crystal  symmetry  functional  remark  result  measured
V4FeGe3  P-31m, No. 162  DFT-PBEsol  -  maximum on-site magnetic moment 1.06 Bohr magnetons; μ0M 0.00 T; Fermi-level spin polarization magnitude 0.0 %; ferromagnetic stabilization energy relative to the lowest competing magnetic order -20 meV per magnetic atom  -
Bi2NiMnO6 (bismuth nickel manganese oxide)  I4/m, No. 87  DFT-PBE  -  maximum on-site magnetic moment 2.55 Bohr magnetons; μ0M 0.50 T; ferromagnetic stabilization energy relative to the lowest competing magnetic order 0.0 meV per magnetic atom  Bi2NiMnO6 (monoclinic rock-salt ordered double perovskite, C2): saturation moment per atom = 0.41 μB (ceramic, 5 K, SQUID magnetometry)
MnZnSb  P21/m, No. 11  DFT-r2SCAN  -  maximum on-site magnetic moment 3.66 Bohr magnetons; μ0M 0.00 T; Fermi-level spin polarization magnitude 0.0 %; ferromagnetic stabilization energy relative to the lowest competing magnetic order -20 meV per magnetic atom  -
YBiMn2O6  Pmc21  DFT-r2SCAN  -  maximum on-site magnetic moment 3.25 Bohr magnetons; μ0M 0.00 T; ferromagnetic stabilization energy relative to the lowest competing magnetic order -1.4 meV per magnetic atom  -
Cs2Cr2Cl5F  C2, No. 5  r2SCAN+U+rVV10  -  maximum on-site magnetic moment 3.47 Bohr magnetons; μ0M 0.00 T; ferromagnetic stabilization energy relative to the lowest competing magnetic order -14 meV per magnetic atom  -
Fe2Co2B3P  P21/m, No. 11  DFT-r2SCAN  -  maximum on-site magnetic moment 1.74 Bohr magnetons; μ0M 0.00 T; Fermi-level spin polarization magnitude 0.0 %; ferromagnetic stabilization energy relative to the lowest competing magnetic order -52 meV per magnetic atom  -
SrMnCoP2  P4/nmm, No. 129  DFT-r2SCAN  the magnetic order is undecided  maximum on-site magnetic moment 3.54 Bohr magnetons; μ0M 0.08 T; Fermi-level spin polarization magnitude 14 %; ferromagnetic stabilization energy relative to the lowest competing magnetic order -216 meV per magnetic atom  -
Cu3Ru4O12  Im-3, No. 204  DFT-r2SCAN  -  maximum on-site magnetic moment 1.13 Bohr magnetons; μ0M 0.41 T; Fermi-level spin polarization magnitude 97 %; ferromagnetic stabilization energy relative to the lowest competing magnetic order 39.4 meV per magnetic atom  -
TiVRh  I4mm  DFT-r2SCAN  -  maximum on-site magnetic moment 1.56 Bohr magnetons; μ0M 0.00 T; Fermi-level spin polarization magnitude 0.0 %; ferromagnetic stabilization energy relative to the lowest competing magnetic order -94 meV per magnetic atom  -
GdPtSb  P-62m  DFT-PBE  -  maximum on-site magnetic moment 6.93 Bohr magnetons; μ0M 1.19 T; Fermi-level spin polarization magnitude 19 %; ferromagnetic stabilization energy relative to the lowest competing magnetic order 0.0 meV per magnetic atom  -
ThTc2O6  R32  DFT-r2SCAN  -  maximum on-site magnetic moment 1.39 Bohr magnetons; μ0M 0.00 T; ferromagnetic stabilization energy relative to the lowest competing magnetic order -347 meV per magnetic atom  -
alpha-nickel molybdate  -  r2SCAN+U  the magnetic order is undecided  maximum on-site magnetic moment 1.69 Bohr magnetons; μ0M 0.00 T; ferromagnetic stabilization energy relative to the lowest competing magnetic order 0.0 meV per magnetic atom  ordered moment = 1.45 μB (for Ni, 1.5 K, neutron powder diffraction)
gamma′-Fe3PdN  -  r2SCAN+rVV10  -  maximum on-site magnetic moment 2.68 Bohr magnetons; μ0M 1.81 T; Fermi-level spin polarization magnitude 80 %; ferromagnetic stabilization energy relative to the lowest competing magnetic order 118 meV per magnetic atom  -
LuUF8  P-4  r2SCAN+U  the magnetic order is undecided  maximum on-site magnetic moment 0.87 Bohr magnetons; μ0M 0.09 T; ferromagnetic stabilization energy relative to the lowest competing magnetic order 0.0 meV per magnetic atom  -
RbMn2Zn2As3  P4mm, No. 99  DFT-HSE06  -  maximum on-site magnetic moment 4.24 Bohr magnetons; μ0M 0.00 T; ferromagnetic stabilization energy relative to the lowest competing magnetic order -285 meV per magnetic atom  -
YMnCo4  Cmmm, No. 65  DFT-r2SCAN  -  maximum on-site magnetic moment 3.48 Bohr magnetons; μ0M 1.32 T; Fermi-level spin polarization magnitude 64 %; ferromagnetic stabilization energy relative to the lowest competing magnetic order 100.1 meV per magnetic atom  -
MnRhIr2Si2  P21/m, No. 11  DFT-r2SCAN  -  maximum on-site magnetic moment 3.90 Bohr magnetons; μ0M 0.00 T; Fermi-level spin polarization magnitude 0.0 %; ferromagnetic stabilization energy relative to the lowest competing magnetic order -39.7 meV per magnetic atom  -
AgRuF7  C2, No. 5  DFT-r2SCAN  -  maximum on-site magnetic moment 1.54 Bohr magnetons; μ0M 0.00 T; ferromagnetic stabilization energy relative to the lowest competing magnetic order -3 meV per magnetic atom  -
NpPtSb  F-43m, No. 216  r2SCAN+rVV10  -  maximum on-site magnetic moment 3.58 Bohr magnetons; μ0M 0.00 T  -
Fe2Hf3Ta2O13  Cm, No. 8  DFT-PBE  -  maximum on-site magnetic moment 3.35 Bohr magnetons  -
NaMnSbO3  P-1, No. 2  r2SCAN+U  -  maximum on-site magnetic moment 3.98 Bohr magnetons; μ0M 0.00 T; ferromagnetic stabilization energy relative to the lowest competing magnetic order -19.2 meV per magnetic atom  -
Ta2VRe  Fm-3m  DFT-r2SCAN  -  maximum on-site magnetic moment 0.80 Bohr magnetons; μ0M 0.15 T; Fermi-level spin polarization magnitude 35 %; ferromagnetic stabilization energy relative to the lowest competing magnetic order 0.0 meV per magnetic atom  -
MnMoO4 (manganese molybdate)  F-43m, No. 216  r2SCAN+U  -  maximum on-site magnetic moment 4.01 Bohr magnetons; μ0M 0.00 T; ferromagnetic stabilization energy relative to the lowest competing magnetic order -9 meV per magnetic atom  -
HfMnSb2  P-3m1  DFT-r2SCAN  -  maximum on-site magnetic moment 4.07 Bohr magnetons; μ0M 0.53 T; Fermi-level spin polarization magnitude 10 %; ferromagnetic stabilization energy relative to the lowest competing magnetic order 17 meV per magnetic atom  -